Compound & Space group & Case & Theory & Remark & Result & lab value \\
\hline
rhombohedral In$_3$As$_2$ & R$\bar{3}$m & - & r2SCAN+D3(BJ)+SOC & - & volume 23.8 Å³/atom & - \\
monoclinic MoTiSiGe$_3$ & C2 & (010) plane strained biaxially by -1.5% & optB88-vdW & doubtful & energy relative to the unstrained cell 5.974 meV/atom & - \\
orthorhombic Rb$_2$VCl$_3$F & Immm & +1.6% [001] uniaxial strain & r2SCAN+D3(BJ) & not the ground state & largest spin moment on one atom 2.395 μB; energy relative to the unstrained cell 1.062 meV/atom; uniaxial stress, positive in tension 0.834 GPa & - \\
hexagonal SrLiSb & P$\bar{6}$m2 & - & DFT (PBEsol) & - & lowest optical phonon at the zone centre (negative if imaginary) 87.29 cm⁻¹ & - \\
tetragonal CaY$_2$AlO & P4/mmm & - & HSE12s & - & elastic constant C33 137.0 GPa; elastic constant C44 62.79 GPa; Poisson's ratio (Hill average) 0.203; longitudinal speed of sound in a polycrystal 6.179 km/s; transverse speed of sound in a polycrystal 3.770 km/s; elastic Debye temperature 447.8 K & - \\
rhombohedral Y$_2$NS & R3m & - & PET-OMat-S (machine-learned potential) & - & energy of formation -1.85 eV/atom & - \\
cubic ZnCo$_2$Ga & Fm$\bar{3}$m & - & r2SCAN+SOC & - & density of states within about 0.2 eV of the Fermi level 0.441 states/eV per atom & - \\
Y2ZrN3 & I4/mmm & - & MACE-MPA-0 (machine-learned potential) & - & volume 13.8 Å³/atom & - \\
La2IrRh & Fm-3m & - & vdW-DF-cx & doubtful: it includes the strain energy of another functional's geometry & energy of formation -0.56 eV/atom & - \\
tetragonal CaAu$_2$P$_4$ & I4/mmm & constrained to the CaNi$_2$P$_4$ lattice & HSE06 hybrid DFT & - & computed band gap 0.00 eV & - \\
rhombohedral Ti$_2$GeC & R3m & - & r2SCAN-L & - & energy of formation -0.82 eV/atom & - \\
cubic CuZn$_3$Te$_4$ & P$\bar{4}$3m & (110) plane strained biaxially by +1% & r2SCAN meta-GGA & - & volume 27.8 Å³/atom & - \\
Cs2K2AgAuSb2 & P-1 & - & DD-PBE0 & - & computed band gap 1.56 eV & - \\
L12 CrPt3 & Pm-3m & - & r2SCAN meta-GGA & without LO-TO splitting & top optical phonon 210 cm-1 & - \\
trigonal Zn$_6$S$_2$SeTe$_3$ & P3m1 & - & HSE06 hybrid DFT & - & computed smallest direct gap 1.282 eV & - \\
akimotoite (MgSiO$_3$) & - & +1.5% [0001] uniaxial strain & PET-OMAD-S (machine-learned potential) & - & volume 8.9 Å³/atom & unstrained MgSiO3 (R-3): volume 8.75 Å³/atom (diffraction) \\
monoclinic CaLa$_2$Ni$_2$ & P2/m & - & PBEsol+DMFT & - & largest lasting moment of a d shell in the paramagnet 0.034 μB; largest instantaneous moment of a d shell 1.000 μB; mass enhancement of the quasiparticles 1.084 & - \\
monoclinic Sb$_8$Te$_3$S$_9$ & Pm & - & rVV10 & - & highest zone-centre vibration of the computed cell 297.4 cm⁻¹; energy of mixing from Sb2S3 and Sb2Te3 in the Pnma structure 18.59 meV/atom; hole mass (harmonic mean over directions) 0.702 m_e & - \\
Cd2Zn3SSe4 & R3m & -4.5% biaxial strain in the (11-20) plane & PET-OMat-S+D3(BJ) (machine-learned potential) & - & lowest optical phonon at the zone centre (negative if imaginary) 21.39 cm⁻¹ & - \\
orthorhombic Cs$_2$Cu$_2$Cl$_2$IBr & Amm2 & +4.5% [001] uniaxial strain & HSE06 hybrid DFT & - & computed band gap 3.23 eV & - \\
Mg3Nb2O8 & R-3m & - & PET-OMAD-S+D3(BJ) (machine-learned potential) & - & lowest optical phonon at the zone centre (negative if imaginary) 100.8 cm⁻¹ & - \\
tetragonal HfZrTaCu & I4/mmm & - & r2SCAN meta-GGA & - & energy of formation 0.06 eV/atom & - \\
TaTiMn4 & F-43m & - & AM05 & - & computed band gap 0.00 eV & - \\
trigonal MgLaCuP$_2$ & P3m1 & - & WC & - & hole mass (harmonic mean over directions) 0.390 m_e & - \\
tetragonal Hf$_4$RhZn & P4/mmm & - & DFT (PBEsol) & - & volume 18.6 Å³/atom & - \\
monoclinic TlCdFBr$_2$ & P2$_1$/m & (001) plane strained biaxially by -1% & HSE06 hybrid DFT & - & computed smallest direct gap 4.266 eV & - \\
CaAgP & F-43m & - & PET-OMat-S (machine-learned potential) & - & energy of formation -0.50 eV/atom & - \\
beta-cristobalite AlPO$_4$ & - & - & PET-MAD-S 1.6 (machine-learned potential) & - & volume 17.5 Å³/atom & AlPO4 (P3121): volume 12.86 Å³/atom (diffraction) \\
Ta2W2Ti & I4mm & - & DFT (PBEsol) & without LO-TO splitting & top optical phonon 249 cm-1 & - \\
C11b TaNi$_2$ & - & - & r2SCAN+rVV10 & - & density of states within about 0.4 eV of the Fermi level 0.421 states/eV per atom & - \\
cubic InSbO$_4$ & F$\bar{4}$3m & - & DFT (PBEsol) & - & volume 29.3 Å³/atom & - \\
tetragonal CaRhMnSi$_2$ & I$\bar{4}$m2 & - & r2SCAN meta-GGA & - & density 5.077 g/cm³; mean distance to the nearest neighbour 2.549 Å; lattice constant a 4.007 Å; lattice constant c 10.35 Å; mean distance from the Rh site to its 4 nearest neighbours 2.413 Å & - \\